Q: What does SCAN give for ordered In$_{0.75}$Al$_{0.25}$P$_{0.5}$As$_{0.5}$ (Cm, No. 8) (remark: doubtful: it includes the strain energy of another functional's geometry)?
A: The formation energy is -0.40 eV per atom.

Task: estimate the vdW-DF result for β-V$_2$Mn$_2$O$_7$ (under uniaxial strain of -1.2% in the [010] direction).
Answer: volume 13.1 Å³ per atom
In experiments on unstrained V2Mn2O7 (C2/m), the volume is 12.85 Å³/atom (diffraction).

Task: estimate the PET-OMat-S (machine-learned potential) result for Nb3Te5Se (Cm).
Answer: formation energy -0.44 eV per atom

Task: estimate the PBE result for HfTiS4 (Cmmm) (+4.5% biaxial strain in the (001) plane, other dimensions held) (remark: doubtful: the gap is so narrow that the bands may be inverted).
Answer: mean electron effective mass 0.24 electron masses

Q: What does PBE give for AgNiCu$_2$ (F-43m, No. 216) (remark: without LO-TO splitting)?
A: The highest zone-center phonon frequency is 217 cm⁻¹.

Task: estimate the LDA result for 2H-WSe$_2$.
Answer: lowest optical phonon at the zone centre (negative if imaginary) 25.20 cm⁻¹

Q: What does PBEsol give for Cd6S3SeTe2 (P3m1) (+3% biaxial strain in the (11-20) plane)?
A: The volume is 28.6 Å³ per atom.

Q: What does PBEsol give for ordered SnGe$_{0.5}$Si$_{1.5}$N$_4$ (Pm, No. 6) ((001) in-plane biaxial strain of +1.5%) (remark: doubtful)?
A: The hole mass (harmonic mean over directions) is 1.806 m_e.

Task: estimate the MACE-MPA-0 (machine-learned potential) result for CdHgGd (P6$_3$/mmc, No. 194).
Answer: formation energy -0.40 eV per atom

Q: What does PBEsol give for ThCo2Sn2 (P4/nmm) (no spin)?
A: The density of states within about 0.2 eV of the Fermi level is 1.093 states/eV per atom and the energy relative to the ferromagnetic start is 20.71 meV per Co atom.

Task: estimate the rigid-ion Morse (force field) result for ordered Zr$_{0.5}$Ti$_{0.5}$O$_2$ (Pmmm, No. 47) (+2% uniaxial deformation along [001], cell otherwise fixed).
Answer: energy relative to the unstrained cell 6.744 meV/atom and uniaxial stress, positive in tension 8.903 GPa

Q: What does HSE06@PBE give for K₆ZnTe₄ (potassium zinc telluride) (No. 186)?
A: The theoretical band gap is 2.30 eV.